First-principles data

| Formula | Space group | Case | expt. | Theory | Remark | E_form [eV/atom] |
|---|---|---|---|---|---|---|
| AlHf2RbS6 | P4/mmm | - | - | SevenNet-l3i5+D3(BJ) (machine-learned potential) | - | -1.34 |
| CoNi5Pd2Si8 | Pm | - | - | r2SCAN meta-GGA | - | -0.46 |
| Ti2TaNbRu4 | P4/mmm | - | - | r2SCAN meta-GGA | - | -0.58 |
| HfO4Ti | P21212 | - | HfO4Ti (orthorhombic alpha-PbO2 type, disordered, Pbcn): formation enthalpy -2034 kJ/mol, or -3.513 eV/atom (powder, 298 K, oxide-melt solution calorimetry with tabulated oxide enthalpies) | DFT (PBEsol) | - | -3.36 |
| Al3InO6 | R3 | - | - | RPBE+D3 | doubtful: it includes the strain energy of another functional's geometry | -2.49 |
| AsBaMoO8P | Cm | - | - | MS2 | doubtful: it includes the strain energy of another functional's geometry | -2.19 |
| BiNaS2 | Fdd2 | - | - | DFT-LDA | doubtful | -0.88 |
| MoSeTe | P63mc | 2D sheet, 1L nanosheet | - | MACE-MPA-0+D3(BJ) (machine-learned potential) | - | -0.35 |
| Mo3S8W | Cm | 2D sheet, 1L nanosheet | - | r2SCAN+rVV10 | doubtful: it includes the strain energy of another functional's geometry | -0.97 |
| CoGeNiSi | P21 | - | - | DFT-LDA | doubtful: it includes the strain energy of another functional's geometry | -0.32 |
| AlB3GaInN3P3 | P3 | - | - | DFT (PBE) | - | -0.44 |
| WMoN2 | P63/mmc | - | - | PET-MAD-S 1.6 (machine-learned potential) | - | -0.44 |
| MnP-type PW | - | - | - | DFT (PBE) | - | -0.39 |
| 3C-CSi | - | - | formation enthalpy -65.3 kJ/mol (β, cubic, 298 K) | DFT (PBE) | - | -0.27 |
| MoReS4 | C2/m | sheet, 1 layer | - | PBE+D3(BJ) | - | -0.62 |
| GaIn7Se8 | Pm | - | - | PET-MAD-S 1.6+D3(BJ) (machine-learned potential) | - | -0.67 |
| S5SeSn3 | R3 | - | - | PBE+D3(BJ) | - | -0.52 |
| Li2LuMg | Fm-3m | - | - | MACE-MPA-0 (machine-learned potential) | - | 0.07 |
| KLiNb2O6 | C2 | - | - | r2SCAN meta-GGA | doubtful: it includes the strain energy of another functional's geometry | -2.76 |
| NaLiAsPN4 | I-4 | - | - | PET-MAD-S 1.6 (machine-learned potential) | - | -0.53 |
| F4KY | R-3m | - | - | SevenNet-l3i5 (machine-learned potential) | - | -3.75 |
| Al3Ga3As4P2 | Cm | - | - | r2SCAN+D3(BJ) | doubtful: it includes the strain energy of another functional's geometry | -0.54 |
| GaIn2SSe2 | Cm | - | - | PET-OMAD-S+D3(BJ) (machine-learned potential) | - | -0.50 |
| γ′-AlCo3 | - | - | - | DFT (PBEsol) | - | -0.16 |